## Pt6Cu5Sb, slab cut parallel to the (001) plane, about 12 Å thick, orientation given in the ordered crystal's axes, with silver in place of the outermost copper
GGA-PBEsol results
mean density of states in a window of roughly ±0.2 eV centred on E_F: 0.458 states/eV per atom

## MgNiSi in P4/nmm, (100) surface, 3.8 Å film
r²SCAN results
mean density of states in a window of roughly ±0.2 eV centred on E_F: 0.578 states/eV per atom

## scheelite-type CaMoO4, tellurium at the calcium position (TeCa), on 1 of 8 sublattice sites
r2SCANh results
calculated widest band gap in the vicinity of the Fermi level: 1.973 eV
calculated occupied-unoccupied gap: 1.318 eV
net spin magnetic moment per cell: 2 μ_B
maximum spin magnetic moment on a single atom: 0.507 μ_B
expt.: undoped CaMoO4 (I41/a): band gap 3.87 eV (powder, optical band gap)

## Hf4NbN4 in #87, neutral niobium-on-hafnium antisite defect (NbHf), 36-site supercell, all Δμ = 0 relative to the elemental phases
HSE06 results
remark: doubtful: it includes the strain energy of another functional's geometry
formation enthalpy: 1.0 eV

## SrRuP in #129
HSE06 results
mean density of states in a window of roughly ±0.4 eV centred on E_F: 0.393 states/eV per atom

## Zr4PtSi in P4/mcc, (101) surface, 8.3 Å film
r²SCAN results
WF: 3.6 eV

## monoclinic LaTaO4 in #14
HSE06 results
calculated electronic band gap: 5.0 eV

## Ti3TaIn2C2 in #156
MACE-MPA-0 (machine-learned potential) results
mean atomic volume: 15 Å3/atom

## Zr3VN4 in #221
LDA results
remark: not the ground state; doubtful: it includes the strain energy of another functional's geometry
E_form: -2.1 eV per atom

## (1 0 0) Zr2AuAl2 surface in #127, 16.4 Å thick film
HSE06 results
calculated electronic band gap: 0.0 eV

## (11-20) Ru5Co2 surface in #166, 5.3 Å thick film
PET-OMat-S (machine-learned potential) results
surface energy σ: 2.5 J/m^2

## VRhAs in #62
r²SCAN results
magnetic moment: 0.5 μB per atom

## (1 0 0) TaW4 surface in #87, 10.7 Å thick film
GGA-PBEsol results
surface energy σ: 3.9 J/m^2

## YSc2Hf3C3N3 in #8
r²SCAN results
crystallographic density D_x: 8.709 g cm⁻³
average distance from each atom to its closest neighbor: 2.269 angstrom
lattice constant a: 5.691 angstrom
unit-cell edge length b: 9.841 angstrom
lattice parameter c: 5.721 angstrom
β (conventional cell): 109.4 degrees

## stannite Cu2HgGeS4, indium at the copper position (InCu), on 1 of 10 sublattice sites
r²SCAN results
lattice constant a: 5.628 angstrom
lattice parameter c: 10.41 angstrom
average distance from the dopant site to its 4 nearest neighbors: 2.514 angstrom
per-atom volume change ΔV/V_0: 3.635 %

## (1 0 1) Sr2Ag surface in #140, 15.8 Å thick film
r2SCAN+SOC results
remark: doubtful
mean density of states in a window of roughly ±0.2 eV centred on E_F: 0.771 states/eV per atom

## YSc4Ir5 in #123
N12 results
remark: doubtful: it includes the strain energy of another functional's geometry
E_form: -0.9 eV per atom

## Ni3CuAl6 in #156, gallium at the aluminum position (GaAl) (site 1 of 6), dopant: Ga, 16.7%
mBEEF results
mean density of states in a window of roughly ±0.4 eV centred on E_F: 0.219 states/eV per atom

## (1 0 0) YCo2Ge2 surface in #129, 6.0 Å thick film
r²SCAN results
mean density of states in a window of roughly ±0.2 eV centred on E_F: 0.616 states/eV per atom

## (0 1 0) Cd3SSe2 surface in #9, 19.1 Å thick film
r2SCAN+D3(BJ)-ATM+SOC results
VBM depth below vacuum: 6.0 eV

## Hf5TiC6 in #164, neutral carbon vacancy (VC) (site 3 of 3), 36-atom supercell
r2SCAN+SOC results
mean density of states in a window of roughly ±0.4 eV centred on E_F: 0.121 states/eV per atom

## (11-20) Co surface in #191, 9.7 Å thick film
HSE06 results
maximum spin magnetic moment on a single atom: 2.138 μ_B

## HgZn4SeTe4 in R3m
Stillinger-Weber (force field) results
mean atomic volume: 28 Å3/atom

## Hf2Ge in #140, barium at the hafnium position (BaHf), on 1 of 16 sublattice sites
r²SCAN results
mean density of states in a window of roughly ±0.4 eV centred on E_F: 0.531 states/eV per atom